DFT results

crystal	symmetry	case	expt.	functional	result
W3ZrN4	P3m1	-	-	PET-OMat-S (machine-learned potential)	lowest ω_opt(Γ) (< 0 if imaginary) 42.80 cm-1
hexagonal Ru₃Co	P6̄m2	-	-	DFT-PBEsol	a-axis length 2.659 Å; cell parameter along the c axis 8.277 Å; density 11.86 g/cm3; mean nearest-neighbour distance 2.559 Å
monoclinic CuZr	Cm	under uniaxial strain of +0.8% in the [100] direction	unstrained CuZr (amorphous): density 7.404 g/cm³	DFT-PBEsol	a-axis length 6.479 Å; b lattice parameter 8.147 Å; cell parameter along the c axis 5.284 Å; density 7.604 g/cm3; mean nearest-neighbour distance 2.608 Å; shortest Zr–neighbor distance in the first coordination shell 2.672 Å
AgCuAl4	P4/mmm	-	-	SevenNet-l3i5 (machine-learned potential)	lowest ω_opt(Γ) (< 0 if imaginary) 102.0 cm-1
orthorhombic zirconium(IV) oxide	Pbcn	-	ZrO2 (P21/c): volume 11.88 Å³/atom (diffraction)	DFT-PBEsol	volume 12.2 Å³ per atom
YNi2Ge2	I4/mmm	-	-	vdW-DF-cx	volume 15.8 Å³ per atom
Mn2Ni2N	Cmmm	-	-	DFT-PBEsol	volume 10.2 Å³ per atom
InGaAs2	P3m1	-	-	DFT-PBE	a-axis length 4.211 Å; cell parameter along the c axis 13.92 Å; density 5.198 g/cm3; mean nearest-neighbour distance 2.556 Å